With DFT (r2SCAN), we obtain for Rh incorporated on the In sublattice in cubic PtIn2 [Fm-3m] (1 in 16) (remark: doubtful) a substitution energy E_sub of 1.09 eV.

With PBEsol+SOC, we obtain for rhombohedral Ba3NiO4 [R-3c] a maximum local spin moment of 1.249 Bohr magnetons and a largest magnitude of the atomic orbital moment μ_L of 0.111 Bohr magnetons.

Calculations on a neutral Rb vacancy defect in monoclinic RbNaZnS2 [C2/c] (30-atom cell, from the pure elements) with DFT (PBEsol) yield an E_form of 2.99 eV.

With r2SCAN+rVV10, we obtain for tetragonal PdCuIn4 [P4/mmm] a volume of 21.0 Å3/atom.

With DFT (r2SCAN), we obtain for GeSi6C [R3m] a cell parameter a of 3.712 Å, a unit-cell edge length c of 36.50 Å, a density ρ of 2.896 g/cm3, an average nearest-neighbor distance ⟨d_NN⟩ of 2.193 Å and a shortest interatomic distance of 1.899 Å.

Calculations on triclinic ordered Zn0.4Cd0.2Hg0.4Se0.4Te0.6 [P1] with SOGGA11-X yield a calculated VBM–CBM gap of 2.38 eV.

With PET-OMat-S (machine-learned potential), we obtain for PuRh3 [R-3m] a volume of 16.4 Å3/atom. As measured, PuRh3 (Pm-3m) has a volume of 16.51 Å³/atom (diffraction).

With hybrid DFT (HSE06), we obtain for a (001)-oriented orthorhombic MoCoNi2 surface [Cmcm] (6.2 Å film) an E_vac − E_F of 5.03 eV.

Calculations on hexagonal V3Pd4 [P6/mmm] with DFT (PBEsol) yield a DOS near E_F (about ±0.4 eV) of 0.888 states/eV per atom.

With PBEsol+DMFT, we obtain for a (101)-oriented tetragonal YV2Al4 surface [I4/mmm] (4.1 Å film) a largest screened d-shell local moment in the paramagnetic phase of 0.968 Bohr magnetons, a largest instantaneous d-electron local moment of 2.108 Bohr magnetons and a ratio of the quasiparticle effective mass to the band mass of 1.664.

With DFT (r2SCAN), we obtain for a (110)-oriented tetragonal HfIr5Al4 surface [P4/mmm] (8.4 Å film) a surface energy per unit area of 2.41 J m⁻².

With hybrid DFT (HSE06), we obtain for monoclinic Tl4Cr2F2I5Cl [C2/m] (remark: doubtful) a calculated VBM–CBM gap of 1.60 eV.

Calculations on rhombohedral Y2SiSe [R-3m] with DFT (r2SCAN) yield a calculated VBM–CBM gap of 0.00 eV.

Calculations on B-Ta2O5 with DFT (PBEsol) yield a volume of 12.0 Å3/atom. When Ta2O5 (Pmmm) is measured, the volume is 12.73 Å³/atom (diffraction).

With hybrid DFT (HSE06), we obtain for Sn incorporated on the Bi sublattice (site 2 of 2) in monoclinic Pb3Bi2S6 [C2/m] (12.5% Sn) a calculated E_LUMO − E_HOMO of 0.000 eV.

Calculations on a (110)-oriented tetragonal CaLa4Y surface [P4/mmm] (10.4 Å film) with hybrid DFT (HSE06) yield a calculated VBM–CBM gap of 0.00 eV.

With DFT (r2SCAN), we obtain for orthorhombic PbS2 [Pnnm] a volume of 28.1 Å3/atom.

Calculations on tetragonal ordered InAs0.25Sb0.75 [I-42m] with DFT (r2SCAN) yield a cell parameter a of 6.448 Å and a unit-cell edge length c of 12.88 Å.

Calculations on N substituting for O (site 2 of 5) in Y3WO7 [C2221] (1 in 28) with DFT (r2SCAN) yield a cell parameter a of 7.492 Å, a b-axis length of 10.42 Å, a unit-cell edge length c of 7.436 Å, an average distance from the dopant site to its 2 nearest neighbors of 1.863 Å and a relative change in mean atomic volume of -0.407 %.

Calculations on a slab cut parallel to the (110) plane of BaCd (about 9 Å thick, with Ca for the outermost Ba) with DFT-LDA yield a DOS near E_F (about ±0.2 eV) of 0.855 states/eV per atom.

Calculations on a (010)-oriented monoclinic Y3RhNi surface [P21/m] (5.9 Å film) with hybrid DFT (HSE06) yield an E_vac − E_F of 2.67 eV.

With DFT-LDA, we obtain for a 2D form of monoclinic SnMoSe4 [Cm] (1 layer) a DOS near E_F (about ±0.2 eV) of 0.413 states/eV per atom.

Calculations on a neutral In-on-P antisite defect (site 7 of 7) in orthorhombic InGa2Al4P7 [Imm2] (28-atom cell) with DFT (PBEsol) yield a calculated E_LUMO − E_HOMO of 0.000 eV.

Calculations on monoclinic In2HfSiO7 [Cm] with DFT (PBEsol) yield a Hill-averaged shear modulus G_H of 42.57 GPa, an aggregate Young's modulus Y (VRH) of 114.5 GPa, an isotropic Poisson ratio (VRH) of 0.345, a longitudinal sound velocity v_l (polycrystalline) of 5.420 km/s and a transverse elastic wave velocity in the polycrystal of 2.638 km/s.

With DFT (PBEsol), we obtain for PdNiP [P4/nmm] a volume of 12.5 Å3/atom.

With MS-B86bl, we obtain for a neutral Ti-on-Al antisite defect (site 1 of 3) in monoclinic TiCu2Al3 [Pm] (24-atom cell, from the pure elements) (remark: doubtful: it includes the strain energy of another functional's geometry) an E_form of 0.29 eV.

With DFT-LDA, we obtain for a (101)-oriented tetragonal Al8Si surface [I4/mmm] (14.4 Å film) (remark: doubtful) a DOS near E_F (about ±0.2 eV) of 0.469 states/eV per atom.

With optPBE-vdW, we obtain for hexagonal LaNi6Si4 [P-6m2] a DOS near E_F (about ±0.4 eV) of 0.571 states/eV per atom.

Calculations on monoclinic ordered Cd0.6Zn0.3Hg0.1Se0.2Te0.8 [Pm] with DFT (PBEsol) yield an E_f of -0.38 eV per atom.

Calculations on a (100)-oriented tetragonal CaMgIn surface [P4/nmm] (4.4 Å film) with DFT (r2SCAN) yield an average nearest-neighbor distance ⟨d_NN⟩ of 3.039 Å, a geometric slab thickness excluding atomic radii of 2.123 Å and a shortest interatomic distance of 2.969 Å.

With r2SCAN+SOC, we obtain for monoclinic Ba4PoI4 [C2/m] (remark: doubtful: it includes the strain energy of another functional's geometry) an E_f of -1.86 eV per atom.

Calculations on a (110)-oriented monoclinic LaZnAl surface [C2/m] (15.8 Å film) with DFT (r2SCAN) yield an average nearest-neighbor distance ⟨d_NN⟩ of 2.777 Å, a geometric slab thickness excluding atomic radii of 14.43 Å and a shortest interatomic distance of 2.506 Å.